DFT results

L12 PdCu3 [Pm-3m] / PBEsol / unit-cell parameter a 3.656 angstrom [lab value: a = 3.65 Å (L1_2)]
Ba3 S7 Zr2 [P42/mnm, #136] / r²SCAN-L / E_form -2.13 eV atom⁻¹
Cu1 K2 Nb1 S4 [Fddd, #70] / HSEsol / calculated band gap E_g 3.02 eV
9R-BaRuO3 [R-3m] / HSEsol / calculated band gap E_g 1.32 eV
Gd1 Rh2 Si2 [I4/mmm, #139] / HSE06+D3 / mean atomic volume 15.6 Å3/atom
rock-salt DyAs / AM05 / unit-cell parameter a 5.732 angstrom [lab value: a = 5.78 Å (diffraction)]
alpha-B6O / r²SCAN+D3 / calculated min. direct gap 2.15 eV
Ag2 O4 W1 [Pnn2, #34] / revPBE / E_form -1.16 eV atom⁻¹ [lab value: Ag2 O4 W1 (phase not stated): formation enthalpy = -965.71 kJ/mol]
orthorhombic YAlO3 / r2SCAN / unit-cell parameter a 5.324 angstrom / b lattice parameter 7.376 angstrom [lab value: a = 5.33, b = 7.37, c = 5.18 Å (on the paper's own axes)]
H1 Li1 O1 [P4/nmm, #129] / HSE06+D3 / E_form -1.66 eV atom⁻¹ [lab value: formation enthalpy = -1.6753 eV/atom (298.15 K)]
Er1 Pt3 [Pm-3m, #221] / HSE06+D3 / mean atomic volume 15.9 Å3/atom [lab value: volume = 16.63 Å³/atom (diffraction)]
alpha-BiB3O6 [C2, #5] / optB88-vdW / E_form -2.32 eV atom⁻¹
zinc-blende GaSb [F-43m] / B3LYP / Debye temperature T_D 265 K [lab value: Debye temperature = 265 K (bulk value)]
B4 C1 [Cm, #8], on the r2SCAN structure / r²SCANh / calculated band gap E_g 3.80 eV [lab value: B4 C1 (R-3m): band gap = 2.09 eV (boron carbide, exact stoichiometry not stated; later revised value)]
LiCuVO4 [Imma] / r²SCAN+U / mean atomic volume 10.2 Å3/atom [lab value: volume = 10.26 Å³/atom (diffraction)]
rock-salt KF / r2SCAN / calculated min. direct gap 6.92 eV [lab value: band gap = 10.7 eV (rocksalt)]